## fcc Rh
DFT (PBEsol) results
density: 12.62 g/cm³
mean distance to the nearest neighbour: 2.675 Å
lattice constant a: 3.783 Å
mean distance from the Rh site to its 12 nearest neighbours: 2.675 Å
lab value: density = 12.42 g/cm³ (293 K, X-ray), a = 3.805 Å (fcc)

## C4HfTa3 in P4/mmm
DFT (PBEsol) results
density: 14.24 g/cm³
mean distance to the nearest neighbour: 2.225 Å
lattice constant a: 3.165 Å
lattice constant c: 8.956 Å
mean distance from the Ta site to its 6 nearest neighbours: 2.235 Å

## cubic AlP, +1.5% biaxial strain in the (001) plane
DFT (PBEsol) results
density: 2.321 g/cm³
mean distance to the nearest neighbour: 2.380 Å
shortest distance from P to its first shell of neighbours: 2.380 Å
longest distance from P to its first shell of neighbours: 2.380 Å
strain normal to the (001) plane: -1.580 %
lab value: unstrained AlP (cubic, F-43m): density = 2.4 g/cm³ (300 K)

## Heusler TiNi2Ga in Fm-3m
DFT (PBEsol) results
density: 7.963 g/cm³
mean distance to the nearest neighbour: 2.515 Å
lattice constant a: 5.809 Å
mean distance from the Ti site to its 8 nearest neighbours: 2.515 Å
lab value: a = 5.88 Å (diffraction)

## CoGe2Ni in P4/mmm
DFT (PBEsol) results
density: 8.945 g/cm³
mean distance to the nearest neighbour: 2.506 Å
lattice constant a: 2.891 Å
lattice constant c: 5.839 Å
mean distance from the Ge site to its 14 nearest neighbours: 2.678 Å

## Al2AuCu in P3m1
DFT (PBEsol) results
density: 8.629 g/cm³
mean distance to the nearest neighbour: 2.598 Å
lattice constant a: 2.893 Å
lattice constant c: 8.350 Å
mean distance from the Au site to its 12 nearest neighbours: 2.795 Å

## WC-type CTa
DFT (PBEsol) results
density: 14.13 g/cm³
mean distance to the nearest neighbour: 2.258 Å
lattice constant a: 3.027 Å
lattice constant c: 2.859 Å
mean distance from the Ta site to its 6 nearest neighbours: 2.258 Å
lab value: CTa (cubic, Fm-3m): density = 14.4 g/cm³ (theoretical)

## Li in Im-3m
DFT (PBEsol) results
density: 0.568 g/cm³
mean distance to the nearest neighbour: 2.976 Å
lattice constant a: 3.437 Å
mean distance from the Li site to its 8 nearest neighbours: 2.976 Å
lab value: density = 0.53 g/cm³ (bcc, 293 K), a = 3.509 Å (298 K, isotopically 7Li)

## CaP2Rh2 in I4/mmm
DFT (PBEsol) results
density: 6.681 g/cm³
mean distance to the nearest neighbour: 2.450 Å
lattice constant a: 3.981 Å
lattice constant c: 9.653 Å
mean distance from the P site to its 5 nearest neighbours: 2.347 Å
lab value: a = 4.018, c = 9.655 Å (ThCr2Si2-type collapsed tetragonal, single crystal, X-ray diffraction)

## Li2CaPbO4 in I-42m
DFT (PBEsol) results
density: 5.516 g/cm³
mean distance to the nearest neighbour: 2.035 Å
lattice constant a: 5.328 Å
lattice constant c: 6.896 Å
mean distance from the Pb site to its 4 nearest neighbours: 2.079 Å

## rock-salt BaO
DFT (PBEsol) results
density: 6.081 g/cm³
mean distance to the nearest neighbour: 2.756 Å
lattice constant a: 5.512 Å
mean distance from the Ba site to its 6 nearest neighbours: 2.756 Å
lab value: density = 5.992 g/cm³ (cubic, single crystal, 298 K), a = 5.52 Å (powder, X-ray diffraction)

## AsW in I4_1md
DFT (PBEsol) results
density: 13.40 g/cm³
mean distance to the nearest neighbour: 2.546 Å
lattice constant a: 3.346 Å
lattice constant c: 11.46 Å
mean distance from the W site to its 6 nearest neighbours: 2.547 Å